Simulation summary

Formula, Symmetry, Case, Method, Average volume per atom [A^3/atom], observed
USnO4, I41/amd, -, SevenNet-l3i5 (machine-learned potential), 15.4, -
Mo2Br7Cl, No. 8, -, rVV10, 27.1, -
Ir2Ca3Sr2, No. 12, -, PET-OMat-S (machine-learned potential), 29.7, -
AlSnMg6, No. 123, "(100) biaxial strain, ε = +0.5%", SevenNet-0 (machine-learned potential), 21.9, -
C6H8B2O4, P-1, +2.4% biaxial strain in the (010) plane, PET-MAD-S 1.6+D3(BJ) (machine-learned potential), 9.0, "unstrained C6H8B2O4 (P-1): volume 9.30 Å³/atom (293 K, diffraction)"
SnTiS4, No. 82, -, PET-MAD-S 1.6+D3(BJ) (machine-learned potential), 25.7, -
W3Al, P4/mmm, -, PET-OMat-S (machine-learned potential), 15.8, -
Bi3Te2S2, No. 12, -, DFT (r2SCAN), 33.5, -
FePt3Ni8, P2/m, -1.5% biaxial strain in the (100) plane, DFT-PBEsol, 11.6, -
W5Co, Cmmm, -, EAM (force field), 15.4, -
Nb2AlN, P63/mmc, +2.4% biaxial strain in the (10-10) plane, DFT-PBEsol, 14.1, -
B7N5P2, No. 160, -, DFT (r2SCAN), 7.4, -
Zr6Ge2N, P-31m, -, DFT-PBEsol, 19.9, -
C52H62Si2, No. 2, under an applied pressure of 1.5 GPa, r2SCAN+D3(BJ), 8.3, "C52H62Si2 (P-1) at ambient pressure: volume 9.86 Å³/atom (296 K, diffraction)"
Ga6InP5As2, No. 160, -, DFT (r2SCAN), 21.7, -
Ni6CoFe, No. 123, -, DFT-PBEsol, 10.5, -
Sc3TiSn2N2, P3m1, +0.8% biaxial strain in the (0001) plane, DFT-PBEsol, 16.0, -
GaNi2Mg, No. 225, -, MACE-MPA-0 (machine-learned potential), 13.1, -
α-Sn, Fd-3m, -, DFT (r2SCAN), 35.4, volume 34.19 Å³/atom (diffraction)
MgYCu4, F-43m, -, hybrid DFT (HSE06), 15.9, -
nitinol austenite, -, -, r2SCAN+rVV10, 13.2, TiNi (P21/m): volume 13.73 Å³/atom (diffraction)
Al3Zn2NiY3, No. 189, [0001] axis strained uniaxially by +1%, DFT-PBEsol, 19.0, -
Ge4SiC5, No. 160, under an applied pressure of 2 GPa, r2SCAN+rVV10, 12.3, -
Ni4Zr3Ge4, No. 71, -, DFT (r2SCAN), 15.0, -
C4H9N7, No. 11, under an applied pressure of 2 GPa, rVV10, 8.1, "C4H9N7 (P21/m) at ambient pressure: volume 9.42 Å³/atom (273 K, diffraction)"
BaCu2S2, I4/mmm, -, DFT (r2SCAN), 19.1, BaCu2S2 (Pnma): volume 19.67 Å³/atom (diffraction)
Ti2ZnO4, No. 227, -, MACE-MPA-0 (machine-learned potential), 11.2, -
Bi2CaGeO6, No. 146, -, DFT (r2SCAN), 13.6, -
BaBiF6, R-3m, at 2 GPa, DFT-PBEsol, 15.5, -
K5H4Br, No. 166, -, DFT-PBEsol, 24.7, -
LaYRh2In4, C2/m, -, DFT-PBEsol, 21.7, -
InBi2S4I, No. 12, -, PET-MAD-S 1.6 (machine-learned potential), 27.2, -